Computed values

Compound & Symmetry & System & experiment & Theory & Remark & Result \\
\hline
Zn$_2$SO & No. 6 & - & - & N12 & - & volume 15 Å³/atom \\
LaAuInGa2 & Imm2 & - & - & r2SCAN & - & formation energy -0.7 eV/atom \\
Zn₄SSeTe₂ & #25 & - & - & HSE06 & - & theoretical band gap 0.0 eV \\
CaF2-type platinum dialuminide & - & +3.38% [001]/[110] shear strain & unstrained PtAl2 (Fm-3m): band gap 0 eV (a metal, no gap) & HSE06 & - & theoretical band gap 0.0 eV \\
BAl$_2$P$_2$As & No. 119 & - & - & PBEsol & without LO-TO splitting & highest zone-center phonon 629 cm-1 \\
ZrVS$_3$Se & No. 156 & - & - & rev-vdW-DF2 & - & volume 21 Å³/atom \\
HgAl$_2$Se$_4$ (mercury aluminum selenide) & No. 111 & - & HgAl2Se4 (I-4): volume 24.99 Å³/atom (diffraction) & PET-OMat-S (machine-learned potential) & - & volume 27 Å³/atom \\
MnBeZn$_2$O$_4$ (manganese beryllium zinc oxide) & No. 121 & fixed MgBeZn$_2$O$_4$ cell & - & PBEsol+DMFT & - & largest lasting moment of a d shell in the paramagnet 4.807 μB; largest instantaneous moment of a d shell 4.827 μB \\
Mg$_6$SO$_3$Se$_2$ & No. 1 & - & - & PBEsol & - & longitudinal speed of sound in a polycrystal 5.179 km/s; transverse speed of sound in a polycrystal 2.320 km/s; elastic Debye temperature 301.9 K \\
W$_3$VSe$_4$Te$_4$ & No. 25 & - & - & r2SCAN & - & density of states within about 0.4 eV of the Fermi level 0.268 states/eV per atom \\
intermetallic Ba$_{10}$CaLa & No. 139 & - & - & PBEsol & - & formation energy 0.1 eV/atom \\
intermetallic Ti$_2$Al$_5$ & No. 12 & - & - & PBEsol & - & theoretical band gap 0.0 eV \\